DFT results

* TaV6Ir [Pm-3]: r2SCAN meta-GGA volume 14.1 Å³/atom
* NaTbO2 [R-3m]: r2SCAN meta-GGA volume 13.9 Å³/atom
* epsilon-Zn(OH)2: r2SCAN meta-GGA volume 10.5 Å³/atom; vs observed: volume 10.65 Å³/atom (50 K, diffraction)
* KP2N3F2 [P31m]: r2SCAN meta-GGA volume 13.6 Å³/atom